[r²SCAN] Hf5CoBi3 (P63/mcm): largest atomic moment = 0.63 μB, size of the spin polarisation at Fermi level = 0.0 %
[r²SCAN+U] monoclinic NaNiFeO3 (No. 11) (remark: the magnetic order is undecided): largest atomic moment = 3.88 μB, magnetisation = 0.00 T, lead of parallel spins over the best other order = -65 meV per magnetic atom
[r²SCAN] monoclinic BiCuF6 (No. 12): largest atomic moment = 1.19 μB, magnetisation = 0.00 T, lead of parallel spins over the best other order = -25 meV per magnetic atom
[r²SCAN] tetragonal Cu3O4 (No. 141): largest atomic moment = 0.94 μB, magnetisation = 0.51 T, size of the spin polarisation at Fermi level = 75 %, lead of parallel spins over the best other order = -12 meV per magnetic atom
[r²SCAN+rVV10] Ba2CuTeO6 (I4/mmm): largest atomic moment = 0.66 μB, magnetisation = 0.00 T, lead of parallel spins over the best other order = -23 meV per magnetic atom
[r²SCAN+rVV10] MgFeO2(OH) (P3m1): largest atomic moment = 3.47 μB, magnetisation = 0.00 T, lead of parallel spins over the best other order = -250.1 meV per magnetic atom
[r²SCAN+rVV10] monoclinic Na4Cu3Cr6Se12 (No. 10): largest atomic moment = 3.64 μB, magnetisation = 0.46 T, size of the spin polarisation at Fermi level = 99 %, lead of parallel spins over the best other order = 14 meV per magnetic atom
[r²SCAN] orthorhombic RbU2O6 (No. 26): largest atomic moment = 0.88 μB, magnetisation = 0.00 T, lead of parallel spins over the best other order = -6.7 meV per magnetic atom
[PBE] tetragonal Mn3RhC (No. 115): largest atomic moment = 2.15 μB, magnetisation = 0.00 T, size of the spin polarisation at Fermi level = 0.0 %, lead of parallel spins over the best other order = -202 meV per magnetic atom
[r²SCAN] cubic GdNbPt6 (No. 225) (remark: the magnetic order is undecided): largest atomic moment = 6.98 μB, magnetisation = 0.62 T, size of the spin polarisation at Fermi level = 9 %, lead of parallel spins over the best other order = 2 meV per magnetic atom
[r²SCAN] tetragonal EuRhAlH (No. 129): largest atomic moment = 6.52 μB, magnetisation = 1.21 T, size of the spin polarisation at Fermi level = 60 %, lead of parallel spins over the best other order = 4 meV per magnetic atom
[r²SCAN+rVV10] monoclinic Cs2CoCrS4 (No. 12): largest atomic moment = 1.88 μB, magnetisation = 0.00 T, lead of parallel spins over the best other order = -147 meV per magnetic atom
[r²SCAN] Cu2Mg3Ni2O8 (P-1): largest atomic moment = 1.65 μB, magnetisation = 0.00 T, size of the spin polarisation at Fermi level = 0.0 %, lead of parallel spins over the best other order = -9.9 meV per magnetic atom
[r²SCAN+U] monoclinic Cs7V2I7Br4 (No. 12): largest atomic moment = 2.54 μB, magnetisation = 0.00 T, lead of parallel spins over the best other order = -112 meV per magnetic atom
[PBE] cubic LiGd2Cu (No. 225): largest atomic moment = 7.08 μB, magnetisation = 0.00 T, size of the spin polarisation at Fermi level = 0.0 %, lead of parallel spins over the best other order = -23 meV per magnetic atom
[r²SCAN] hexagonal RbCrH3 (No. 194) (remark: the magnetic order is undecided): largest atomic moment = 2.82 μB, magnetisation = 0.00 T, size of the spin polarisation at Fermi level = 0.0 %, lead of parallel spins over the best other order = -3.8 meV per magnetic atom
[r²SCAN] Fe3PdB (Pm-3m): largest atomic moment = 2.72 μB, magnetisation = 1.67 T, size of the spin polarisation at Fermi level = 61 %, lead of parallel spins over the best other order = 135 meV per magnetic atom [experiment: Fe3PdB (amorphous): saturation moment per atom = 1.42 μB (4.2 K, total moment divided by Fe atoms, vibrating sample magnetometer)]
[PBE] EuMgPd2 (P63/mmc): largest atomic moment = 6.66 μB, magnetisation = 0.00 T, size of the spin polarisation at Fermi level = 0.0 %, lead of parallel spins over the best other order = -2 meV per magnetic atom
[PBE] BaSm2CoO5 (Immm) (remark: 4f moments left out): largest atomic moment = 2.11 μB, magnetisation = 0.00 T, size of the spin polarisation at Fermi level = 0.0 %, lead of parallel spins over the best other order = -7 meV per magnetic atom
[r²SCAN] tetragonal LiMn2SnN (No. 123): largest atomic moment = 3.17 μB, magnetisation = 0.00 T, size of the spin polarisation at Fermi level = 0.0 %, lead of parallel spins over the best other order = -89 meV per magnetic atom
[r²SCAN] tetragonal BaGd2PdO5 (No. 127): largest atomic moment = 6.84 μB, magnetisation = 0.00 T, lead of parallel spins over the best other order = -3 meV per magnetic atom
[r²SCAN+rVV10] orthorhombic WCoSi (No. 62): largest atomic moment = 0.29 μB, magnetisation = 0.00 T, size of the spin polarisation at Fermi level = 0.0 %, lead of parallel spins over the best other order = -1 meV per magnetic atom
[r²SCAN] monoclinic LaTiOsO6 (No. 13): largest atomic moment = 1.26 μB, magnetisation = 0.00 T, lead of parallel spins over the best other order = -390 meV per magnetic atom
[PBE] hexagonal Mn3Fe3Si2P (No. 189): largest atomic moment = 2.77 μB, magnetisation = 1.40 T, size of the spin polarisation at Fermi level = 26 %, lead of parallel spins over the best other order = 114 meV per magnetic atom
[r²SCAN+rVV10] BaCd2MnTe4 (P3121): largest atomic moment = 4.32 μB, magnetisation = 0.00 T, lead of parallel spins over the best other order = -9 meV per magnetic atom
[r²SCAN] tetragonal Mn2Au (No. 139): largest atomic moment = 3.99 μB, magnetisation = 0.00 T, size of the spin polarisation at Fermi level = 0.0 %, lead of parallel spins over the best other order = -394 meV per magnetic atom [experiment: ordered moment = 4 μB (tetragonal I4/mmm, for Mn, neutron powder diffraction)]
[r²SCAN] cubic GdScMg6 (No. 225): largest atomic moment = 7.75 μB, magnetisation = 0.46 T, size of the spin polarisation at Fermi level = 76 %
[r²SCAN] tetragonal ThCrAsO (No. 129): largest atomic moment = 3.37 μB, magnetisation = 0.00 T, size of the spin polarisation at Fermi level = 0.0 %, lead of parallel spins over the best other order = -515 meV per magnetic atom
[r²SCAN+rVV10] RbFeTe2 (I-4m2): largest atomic moment = 3.42 μB, magnetisation = 0.00 T
[r²SCAN] Fe9Co16Al7 (Fm-3m): largest atomic moment = 3.01 μB, magnetisation = 1.44 T, size of the spin polarisation at Fermi level = 98 %, lead of parallel spins over the best other order = 71 meV per magnetic atom
[r²SCAN] trigonal CrFeBe4 (No. 164): largest atomic moment = 2.48 μB, magnetisation = 0.00 T, size of the spin polarisation at Fermi level = 0.0 %, lead of parallel spins over the best other order = -89 meV per magnetic atom
[r²SCAN+U] monoclinic Ni4TeO8 (No. 12): largest atomic moment = 1.68 μB, magnetisation = 0.16 T, lead of parallel spins over the best other order = -27 meV per magnetic atom